Compound	Symmetry	System	observed	Functional	Remark	Result
ordered Ga₀.₂₅Al₀.₇₅N	Pm	-	Ga0.25Al0.75N (alloy, P63mc): band gap = 5.2 eV (film, doped, 295 K, photoluminescence)	EV93	-	calculated VBM–CBM gap 3.9 eV
NaBaLaBr₆	P3	-	-	HSE06	-	elastic stiffness constant C33 41.35 GPa; elastic stiffness constant C44 17.47 GPa; VRH Poisson's ratio 0.303; polycrystalline longitudinal sound velocity 3.140 km s⁻¹; v_t (polycrystal) 1.669 km s⁻¹; Debye temperature from elastic constants 176.8 K
Sr₂NiCuSb₂	P-6m2	+2.4% (0001) biaxial strain	-	HSE06	-	lowest optical phonon frequency at Γ (imaginary shown as negative) 60.09 1/cm
Sn₅Ge₄Si₃	P3m1	-	-	PBEsol	without LO-TO splitting	top zone-centre optical mode 357 1/cm
L12 PtNi3	Pm-3m	-	-	PBEsol	-	mean atomic volume 12 Å^3/atom
YNiB₂	Amm2	under an applied pressure of 6 GPa	-	rev-vdW-DF2	-	calculated VBM–CBM gap 0.0 eV
Ge₂PN₃	P2₁	-	-	GW (G0W0 from HSE06)	-	calculated VBM–CBM gap 1.5 eV
HfZrCSb	P63mc	-	-	PBEsol	-	bulk modulus B_0 149 GPa